Computed values

Crystal  Space group  Case  Functional  Remark  Result  measured
In<sub>2</sub>CuAgPd<sub>3</sub>Ni  Pm, No. 6  -  SevenNet-0 (machine-learned potential)  -  E<sub>mix</sub> (ref. Ni<sub>4</sub>AgCuIn<sub>2</sub> and Pd<sub>4</sub>AgCuIn<sub>2</sub>, both Pm) 14.47 meV atom⁻¹  -
Nb<sub>2</sub>CN  P3m1, No. 156  -  PET-MAD-S 1.6 (machine-learned potential)  -  V/N 14 Å3/atom  -
ordered Hf<sub>0.5</sub>Zr<sub>0.5</sub>O<sub>2</sub>  P2<sub>1</sub>, No. 4  (100)-oriented surface, 10.1 Å thick  DFT-PBE  doubtful: it includes the strain energy of another functional's geometry  γ<sub>surf</sub> 1.7 J/m^2  -
ordered Zr<sub>0.25</sub>Ti<sub>0.75</sub>O<sub>2</sub>  P2, No. 3  neutral O vacancy (V<sub>O</sub>) (site 1 of 4), 24-atom supercell  DFT-r2SCAN  -  mean radial shift ⟨Δr⟩ of the defect's first neighbours (negative if inward) 0.019 Å; largest displacement of a host atom 0.090 Å  -
ordered Hf<sub>0.5</sub>Zr<sub>0.25</sub>Ti<sub>0.25</sub>O<sub>2</sub>  Pmmm, No. 47  -  DFT-r2SCAN  -  V/N 12 Å3/atom  -
LaZn3Si2  P6/mmm  neutral La vacancy, 36-atom cell, from the pure elements  PET-OMat-S (machine-learned potential)  -  E<sub>form</sub> 3.2 eV  -
TiO<sub>2</sub>  Pnma, No. 62  (001)-oriented surface, 13.5 Å thick  PBEsol+U  -  IP 6.2 eV  TiO2 (P42/mnm): ionisation energy 7.36 eV (single crystal, (001) face, photoelectron spectroscopy)
SnHf<sub>3</sub>Ge<sub>2</sub>Si<sub>2</sub>O<sub>16</sub>  P1, No. 1  -  DFT-PBEsol  doubtful: the cell and its end members may not have kept one structure  E<sub>mix</sub> (ref. Sn<sub>2</sub>GeSiO<sub>8</sub> and Hf<sub>2</sub>GeSiO<sub>8</sub>, both C2) 11.41 meV atom⁻¹  -
ordered Ga<sub>0.2</sub>Al<sub>0.8</sub>P<sub>0.6</sub>As<sub>0.4</sub>  Imm2, No. 44  (100)-oriented surface, 5.9 Å thick  DFT-PBE  -  IP 5.5 eV  -
PdFe  R-3m  (11-20) surface, 9.5 Å film  DFT-PBE  -  avg. NN distance r<sub>NN</sub> 2.583 Å; slab thickness between the outermost nuclei 8.147 Å; shortest interatomic contact 2.456 Å  -
Al2TeSe  -  sheet  DFT (LDA)  doubtful  conduction band minimum below the vacuum level 4.0 eV  -
FePdNi  Imm2  (010) surface, 3.5 Å film  DFT (LDA)  -  E<sub>vac</sub> − E<sub>F</sub> 5.0 eV  -